compound; symmetry; system; theory; remark; result; observed
Zr₂Fe₂In; P4/mbm; Na atom occupying a Zr lattice site (NaZr), 1 in 12; r2SCAN+rVV10; -; "electronic DOS in a window of about ±0.4 eV centered on the Fermi energy 0.715 states/eV per atom; spin polarisation of the electronic states near the Fermi level -12.52 %; total magnetization of the cell 21.73 μB; maximum local spin moment 2.518 μB"; -
La₃CuO₆(110) slab; P2/m; 12.6 Å film; EV93; -; E_vac − E_VBM 4.59 eV; -
HgZnS2; Pmc21; -; r²SCAN; -; "unit-cell parameter a 3.951 Å; unit-cell edge length b 6.954 Å; c lattice constant 6.565 Å"; -
MgZrRhGa; F4̄3m; -; GGA-PBEsol; -; volume per atom 16.7 Å³/atom; -
D88 Zr₅Si₃; -; Cu atom occupying a Si lattice site (CuSi), 1 in 12; OFR2; -; electronic DOS in a window of about ±0.4 eV centered on the Fermi energy 0.596 states/eV per atom; -
baddeleyite-type TaNO; -; Co atom occupying a Ta lattice site (CoTa), 1 in 8; HSE06; -; "unit-cell parameter a 4.985 Å; unit-cell edge length b 4.964 Å; c lattice constant 5.124 Å; average distance from the impurity site to the 7 nearest atoms 2.009 Å; volumetric strain based on volume per atom -1.904 %"; -
Ca₂Ir₂GaSi; P4mm; neutral O interstitial (Oᵢ), 24-atom cell, from the pure elements; r²SCAN; -; formation energy E_f -4.89 eV; -
Mg11SbZn6S18; P1; -; TASK; -; maximum local spin moment 0.318 μB; -
trirutile Ta₂VO₆; -; -; HSE06; not the ground state; "calculated max. energy gap near EF 1.279 eV; calculated E_LUMO − E_HOMO 1.279 eV; maximum local spin moment 2.549 μB"; -
CBiO₃; R3̄m; sheet, 1 layer; r2SCAN+rVV10; -; E_vac − E_VBM 5.65 eV; -
CuSbS₃; C2/m; -; HSE06; -; average distance from Sb to its 4 nearest neighbors 2.366 Å; -
Ba₂IrNiO₆; Fm3̄m; Co atom occupying a Ni lattice site (CoNi), 1 in 4; TASK; -; "total magnetization of the cell 21.02 μB; maximum local spin moment 2.924 μB"; -
CaPt4Ge2; P42/mnm; neutral Pt-on-Ge antisite, 28-atom cell; HSE06; -; electronic DOS in a window of about ±0.4 eV centered on the Fermi energy 0.326 states/eV per atom; -
SrNiCuSi(112̄0) slab; R3m; 10.1 Å film; HSE06; -; calculated energy band gap 0.00 eV; -
TlNO2; P3121; -; HSE06; -; "unit-cell parameter a 5.700 Å; c lattice constant 7.520 Å; density 5.895 g/cm3; average distance from each atom to its closest neighbor 1.657 Å; shortest interatomic contact 1.242 Å"; "a = 5.549, c = 7.323 Å (neutron powder diffraction); TlNO2 (CsCl type, Pm-3m): density 5.7 g/cm³ (single crystal, displacement in xylene)"
SnGe₁₃; Cm; neutral Ge monovacancy (VGe) (site 8 of 13), 42-atom cell, Ge-rich; HSE06; doubtful: it includes the strain energy of another functional's geometry; formation energy E_f 2.97 eV; -